DFT results

[PW91] cubic Heusler Mn3Ge (Fm-3m) (remark: doubtful): net moment = 0.26 μB/atom; vs experiment: Mn3Ge (D0_22, I4/mmm): saturation moment per atom 0.23 μB (298 K, composition Mn3.4Ge)
[DFT-PBEsol] TaNbAl6 (Cmmm), point defect V_Nb^{0}, -0.75% biaxial strain in the (010) plane ({001} in the parent tetragonal cell), 32-atom supercell, referenced to the pure elements: defect formation energy = 2.51 eV
[DFT (LDA)] RuNiSi4 (P4/mmm), (101) surface plane, 15.9 Å thick (remark: doubtful: the cells may differ in a second way, such as a distortion that only some of them made, so their differences needn't come from the stated change): density of states within about 0.2 eV of the Fermi level = 0.318 states/eV per atom
[EAM (force field)] face-centered cubic gold: shear modulus (Hill average) = 27.53 GPa, Young's modulus (Hill average) = 78.30 GPa, elastic constant C11 = 186.5 GPa, elastic constant C12 = 157.5 GPa, elastic constant C44 = 42.21 GPa, Poisson's ratio (Hill average) = 0.422; vs experiment: shear modulus 28 GPa (fcc, 293 K), Young's modulus 78 GPa (isotropic), C11 186 GPa (fcc), C12 157 GPa (fcc), C44 42 GPa (fcc), Poisson's ratio 0.42
[SCAN] orthorhombic lithium gallium sulfide: calculated widest gap near the Fermi level = 3.587 eV, calculated gap between filled and empty levels = 3.587 eV; vs experiment: band gap 4.15 eV (orthorhombic Pna21, single crystal, optical absorption)
[HSE03] TiSi2C3 (I-4m2), point defect V_Ti^{0}, simulation box of 54 atoms (remark: doubtful): net spin moment of the cell = 0.250 μB, largest spin moment on one atom = 0.032 μB
[DFT (r2SCAN)] ZrTiSe4 (P2/m): density of states within about 0.2 eV of the Fermi level = 0.129 states/eV per atom
[GLLB-SC] WMoSe4 (Pmmn): calculated band gap = 1.25 eV; vs experiment: Mo0.5W0.5Se2 (monolayer, P63/mmc): optical gap 1.57 eV (monolayer, 300 K, photoluminescence)
[PET-OMat-S (machine-learned potential)] CsCl-type iron monoaluminide: volume = 11.9 Å³/atom; vs experiment: volume 12.32 Å³/atom (diffraction)
[PET-OMat-S (machine-learned potential)] rock salt lead(II) telluride, (110) surface plane, 9.1 Å thick: surface energy = 0.19 J/m2
[r2SCAN+rVV10] HfSnO4 (C2/m) (remark: doubtful: it includes the strain energy of another functional's geometry): energy of formation = -2.92 eV/atom
[DFT-PBEsol] layered hexagonal aluminum nitride (P63/mmc), (0001) surface plane, 8.4 Å thick: electron affinity = 2.04 eV; vs experiment: AlN (wurtzite, P63mc): electron affinity 1.9 eV (298 K)
[DFT (r2SCAN)] Sc2YGaN4 (Pmmm), Si substituting for N (next to 2 Ga, 2 Sc and 2 Y), 1 in 16: net spin moment of the cell = 0.920 μB, largest spin moment on one atom = 0.096 μB
[DFT-PBEsol] Li5NCl2 (R-3m), (11-20) surface, 7.2 Å film: electron affinity = 1.89 eV
[r2SCAN+D3(BJ)] MoW2S6 (Cm), nanosheet, 2-layer stack: mean distance to the nearest neighbour = 2.403 Å, height between the outermost atoms = 9.319 Å, mean spacing of the layers = 6.203 Å
[DFT-PBE] Ti2SiGe (Cmmm), (010) surface, 8.6 Å film: calculated band gap = 0.00 eV
[vdW-DF-cx] Pb2SSe (P4mm), (110) surface, 18.4 Å film: electron affinity = 3.69 eV
[PET-MAD-S 1.6 (machine-learned potential)] K2TlLi3I3Br3 (Cm): highest zone-centre vibration of the computed cell = 233.1 cm⁻¹
[DFT-PBEsol] nickel disilicide (NiSi2) (Fm-3m), (111) surface plane, 9.3 Å thick: surface energy = 1.21 J/m2
[TPSS] indium monoselenide (InSe) (R3m), nanosheet, 2-layer stack: calculated band gap = 1.21 eV; vs experiment: InSe (gamma, layered, R3m): optical gap 1.9 eV (few layers, 2 layers, photoluminescence)
[HSE06@PBE] vacancy-ordered double perovskite cesium hexachlorostannate(IV) (Fm-3m), (111) surface plane, 6.0 Å thick: calculated band gap = 4.35 eV; vs experiment: bulk Cs2SnCl6 (vacancy-ordered double perovskite, Fm-3m): band gap 3.9 eV
[r2SCAN+SOC] TiTaN2 (P-3m1), point defect V_Ti^{0}, 36 atoms per supercell, pure elements as reference (remark: doubtful: it includes the strain energy of another functional's geometry): defect formation energy = 2.72 eV
[DFT-PBEsol] CuPt-type GaInAs2: volume = 25.5 Å³/atom
[DFT-PBEsol] CaZn2Sb2 (P-3m1), neutral Ca vacancy, 30-atom cell: density of states within about 0.4 eV of the Fermi level = 0.197 states/eV per atom